{"compound": "Pt2Co3Si4", "space_group": "P3m1, trigonal", "method": "WC", "remark": "doubtful: it includes the strain energy of another functional's geometry", "E_form [eV atom⁻¹]": -0.32}
{"compound": "Ta2GaSe2", "space_group": "R-3m, rhombohedral", "system": "(0001) biaxial strain, ε = -1.5%", "method": "rev-vdW-DF2", "volume [Å³ per atom]": 19.3}
{"compound": "VGa12", "space_group": "Im-3, cubic", "method": "PET-OMat-S (machine-learned potential)", "polycrystalline P-wave velocity [km/s]": 3.481, "polycrystalline shear wave velocity [km/s]": 1.583, "Debye temperature from elastic constants [K]": 204.5}
{"compound": "GeSi3O8", "space_group": "P2/m, monoclinic", "method": "PBE0@PBE", "calculated direct band gap [eV]": 6.668}
{"compound": "IrAsTe", "space_group": "Pmn21", "method": "MACE-MPA-0 (machine-learned potential)", "isotropic shear modulus μ (Hill approximation) [GPa]": 75.19, "Hill Young's modulus E_H [GPa]": 191.3, "ν_VRH": 0.272, "polycrystalline P-wave velocity [km/s]": 4.812, "polycrystalline shear wave velocity [km/s]": 2.692, "Debye temperature from elastic constants [K]": 323.1}
{"compound": "Pb2CdBeS4", "space_group": "P3m1", "method": "DFT (r2SCAN)", "directional harmonic mean hole mass ⟨1/m_h*⟩⁻¹ [mₑ]": 1.256}
{"compound": "SrScIr2Ga2", "space_group": "P-3m1, trigonal", "method": "r²SCAN+rVV10", "volume [Å³ per atom]": 20.1}
{"compound": "Nb2MoRu4Ag", "space_group": "P4/mmm", "system": "-1% biaxial strain in the (001) plane", "method": "rSCAN", "calculated bandgap energy [eV]": 0.00}
{"compound": "NbSeS", "space_group": "P3m1, trigonal", "method": "r²SCAN+D3(BJ)", "E_form [eV atom⁻¹]": -1.09}
{"compound": "Ag4TeS5", "space_group": "I4/m, tetragonal", "system": "under 5 GPa", "method": "DFT (r2SCAN)", "ΔV/V_0 [%]": -5.672}
{"compound": "PdCuIn2", "space_group": "P-6m2, hexagonal", "method": "hybrid DFT (HSE06)", "remark": "doubtful", "⟨v_F⟩ [10⁵ m/s]": 8.820}
{"compound": "Pt3Ni3GeSi5", "space_group": "P4mm", "method": "DFT (PBEsol)", "elastic tensor component C33 [GPa]": 383.2, "elastic tensor component C44 [GPa]": 85.43, "ν_VRH": 0.346}
{"compound": "CI2OS", "space_group": "P21/c", "method": "r²SCAN+D3(BJ)", "bulk modulus B_0 [GPa]": 7}
{"compound": "CoNiAg2", "space_group": "P-6m2, hexagonal", "method": "EAM (force field)", "isotropic shear modulus μ (Hill approximation) [GPa]": 40.61, "Hill Young's modulus E_H [GPa]": 110.7, "elastic tensor component C11 [GPa]": 200.8, "elastic tensor component C12 [GPa]": 120.0, "elastic tensor component C13 [GPa]": 92.15, "elastic tensor component C33 [GPa]": 201.4}
{"compound": "HfZr3O8", "space_group": "P-4m2", "method": "DFT (r2SCAN)", "E_form [eV atom⁻¹]": -3.80}
{"compound": "AgCuHgSnTe4", "space_group": "I-4, tetragonal", "system": "ε_[100] = -1.5%, uniaxial", "method": "BEEF-vdW", "volume [Å³ per atom]": 34.0}
{"compound": "MnRu2PdCo2", "space_group": "P4mm", "system": "on the lattice of MnFe2PdCo2", "method": "HSEsol", "calculated bandgap energy [eV]": 0.00}
{"compound": "TaV5", "space_group": "P-3m1, trigonal", "method": "DFT (LDA)", "density of states within about 0.2 eV of the Fermi energy [states/eV per atom]": 1.661}
{"compound": "InAs4Al2N7", "space_group": "R3m, rhombohedral", "method": "DFT (PBEsol)", "D_calc [g/cm³]": 4.643, "average nearest-neighbor distance ⟨d_NN⟩ [Å]": 1.969, "unit-cell edge length a [Å]": 3.188, "c-axis length [Å]": 69.04, "average distance from the As site to its 4 nearest neighbors [Å]": 2.215}
{"compound": "A15 Cr3Pt", "system": "under 10 GPa", "method": "DFT (r2SCAN)", "volume [Å³ per atom]": 12.0, "experiment": "Cr3Pt (Pm-3n) at ambient pressure: volume = 13.08 Å³/atom (diffraction)"}
{"compound": "ZrCd2Sb", "space_group": "I-4m2, tetragonal", "system": "in the unit cell of ZrZn2Sb", "method": "hybrid DFT (HSE06)", "calculated bandgap energy [eV]": 0.00}
{"compound": "V5InC2", "space_group": "Immm, orthorhombic", "method": "DFT (r2SCAN)", "calculated bandgap energy [eV]": 0.00}
{"compound": "GaInPAs", "space_group": "I-4m2, tetragonal", "method": "hybrid DFT (HSE06)", "total energy with respect to the Pmm2-ordered phase [meV atom⁻¹]": 9.833}
{"compound": "C14H12N2O4", "space_group": "P-1, triclinic", "method": "HSE06+D3(BJ)", "remark": "doubtful", "effective mass of electrons [mₑ]": 2.66}